LDA gives ordered VSe1.5Te0.5 (P-6m2) a computed band-gap energy of 0.00 eV.
As measured, ZnTe (P63mc) has a band gap of 2.3 eV (nanostructure, micro-photoluminescence of single nanowires at room temperature). HSE06 predicts that wurtzite zinc telluride has a computed band-gap energy of 2.28 eV.
PBEsol gives MgP (P-62m) a computed band-gap energy of 0.00 eV.
rVV10 gives Pb2ZnSn3S6 (C2/m) (keeping the Pb2CdSn3S6 lattice) a computed band-gap energy of 0.29 eV.
PBE0+SOC gives Pb2CdSnS4 (R3m) (remark: doubtful: the cells may differ in a second way, such as a distortion that only some of them made, so their differences needn't come from the stated change) a computed band-gap energy of 1.37 eV.
HSE06 predicts that YScAsTe (R3m) has a computed band-gap energy of 0.00 eV.
HSE12+SOC gives BaSrLa2Se6 (Cm) a computed band-gap energy of 3.36 eV.
r2SCAN+SOC gives YTi2Ir2 (Fmmm) a computed band-gap energy of 0.00 eV.
HSE06 predicts that ScPtCu (Cmcm) has a computed band-gap energy of 0.00 eV.
HSE06 predicts that CaMgGe (P4/nmm) has a computed band-gap energy of 0.48 eV.
r2SCAN+D4+SOC predicts that ordered CdS0.4Se0.6 (R3m) (-1% (0001) biaxial strain) has a computed band-gap energy of 0.93 eV.
r2SCAN predicts that Cu2GeS2Te (Imm2) (uniaxial [010] strain of +1%) has a computed band-gap energy of 0.33 eV.
r2SCAN+SOC gives TiNbGeC (P63mc) a computed band-gap energy of 0.00 eV.
PBEsol+SOC gives TiNi2Si2 (I4/mmm) (external pressure of 10 GPa) a computed band-gap energy of 0.00 eV.
PBEsol predicts that SrZn2AlSi (Imm2) has a computed band-gap energy of 0.00 eV.
LDA predicts that ordered Zr1.5Ti0.5Pd (Amm2) has a computed band-gap energy of 0.00 eV.
HSE12s predicts that NbTi2RuN4 (P3m1) (keeping the NbMo2RuN4 lattice) has a computed band-gap energy of 0.00 eV.
HSE06 predicts that Na2LiSb (P63/mmc) has a computed band-gap energy of 1.31 eV.
AM05 predicts that MgAg2SiS4 (P-42m) has a computed band-gap energy of 1.27 eV.
PBEsol gives Ta2WCo (Fm-3m) (keeping the Ta2WRu lattice) a computed band-gap energy of 0.00 eV.
Experimentally, unstrained MoTe2 (2H, P63/mmc) has a band gap of 1.0 eV (bulk, indirect). HSE06 predicts that 2H-molybdenum ditelluride (P63/mmc) (+2% (0001) biaxial strain) has a computed band-gap energy of 0.98 eV.
vdW-DF3-opt2 gives TiSnO (P3m1) (keeping the HfSnO lattice) a computed band-gap energy of 0.00 eV.
HSE06 predicts that PtTiGeSi (Pmn21) has a computed band-gap energy of 0.00 eV.
PBEsol predicts that Cu2CdSiS2Te2 (C2) has a computed band-gap energy of 0.60 eV.